Calculated properties

Experiment gives BeGeN2 (Pmc21) a band gap of 4.9 eV (powder, diffuse reflectance). At the DD-r²SCANH with spin-orbit coupling level, BeGeN2 (#33) shows a calculated band gap of 5.73 eV.

According to r²SCAN+U+rVV10, LiMoF4 (#14) has a mean atomic volume of 11.8 Å³/atom.

At the r2SCAN level, MgBeSi2N4 (#31) shows a ΔEf of -1.32 eV per atom.

At the HSE06 level, Ag2Zn2ThSiO4(AsO4)2 (#142) shows a calculated band gap of 3.36 eV.

According to r2SCAN, ThRu4B4 (I41/acd) has a density of 10.49 g/cm^3, an energy above the convex hull of competing phases of -68 meV atom⁻¹, a crystal binding energy relative to isolated atoms of 6.79 eV per atom and a D(EF) of 0.13 per eV per atom.

According to r²SCAN+rVV10, GeSb2Se4 (R3m) has a total magnetic moment per atom of 0.00 Bohr magnetons per atom.

At the r2SCAN level, the (201) face of TaNiIr (#62) (ISPIN = 1) shows a vacuum work function of 4.37 eV.

According to HSE06, InO (#58) has a calculated band gap of 2.09 eV.

At the HSE06 level, CrVO4-type InPO4 shows a lattice contribution to the a-axis thermal conductivity at room temperature (HSE06 + BTE) of 11.66 W/(m·K), a κ_lat along the b axis at room temperature from the phonon Boltzmann equation in HSE06 of 7.42 W/(m·K), a HSE06 κph(300 K) along the crystallographic c axis from the Peierls–Boltzmann equation of 7.94 W/(m·K), a Λ50 at room temperature (phonon BTE, HSE06) of 42.4 nm, a directionally averaged lattice thermal conductivity κL of the isotopically pure crystal at room temperature from the HSE06 phonon BTE of 9.02 W/(m·K) and a fractional four-phonon scattering rate Γ4/Γ_tot of heat-carrying phonons at room temperature from the HSE06 Boltzmann transport equation (BTE) of 7.0 %.

According to r²SCAN+rVV10, the (100) face of SrPdO3 (#62) has a surface energy σ of 1.49 J m-2.

According to HSE06+D3, SF4 (Fdd2) has a mean atomic volume of 16.6 Å³/atom.

At the r2SCAN level, ScPo (#225) shows a density of 7.52 g/cm^3, an energy above the convex hull of competing phases of 116 meV atom⁻¹, a crystal binding energy relative to isolated atoms of 3.97 eV per atom and a D(EF) of 0.88 per eV per atom.

At the r2SCAN level, ZnHf4Se8 (#216) (element: Hf) shows an average screening-induced shift of the hafnium 4f7/2 level of -0.23 eV.

According to r²SCAN, from the optical spectrum, BaAg5 (#191) has a plasma frequency of the conduction electrons of 5.15 eV.

According to r2SCAN, SrMgZnN2 (#156) has a high-frequency dielectric constant ε∞ of 6.32, a min ω_opt(Γ) of 131 cm^-1 and a highest phonon frequency at Γ with the non-analytical term correction of 569 cm^-1.

According to r2SCAN, the (10-1) face of Sc5O6 (#12) has a surface energy σ of 1.12 J m-2.

According to r²SCAN+rVV10, MgGa2Te4 (#82) has a density of 5.01 g/cm^3, an energy above the convex hull of competing phases of -5 meV atom⁻¹ and a crystal binding energy relative to isolated atoms of 3.13 eV per atom.

At the r²SCAN+U level, SrCu10O6 (#14) shows a mean atomic volume of 14.1 Å³/atom.

According to r²SCAN's bands fitted to HSE06's (with spin-orbit coupling), SnAs2 (#55) (temperature: 300, bands: hse06, carriers: electrons, doping: 19) has an Eg used (HSE06+SOC) of 0.88 eV.

At the r2SCAN level, RbB2AsO6 (#33) shows a density of 3.23 g/cm^3, an energy above the convex hull of competing phases of 6 meV atom⁻¹ and a crystal binding energy relative to isolated atoms of 5.43 eV per atom.

At the HSE06+D3 level, AgNO3 (#161) shows a total magnetic moment per atom of 0.00 Bohr magnetons per atom.

According to HSE06, zinc-blende TiC (F-43m) has a calculated band gap of 1.11 eV.

At the r²SCAN+rVV10 level, Cu3TaTe3S (R3m) shows a mean atomic volume of 24.4 Å³/atom.

According to r2SCAN, the (151) face of Ta2NbB2 (#65) has a vacuum work function of 3.67 eV.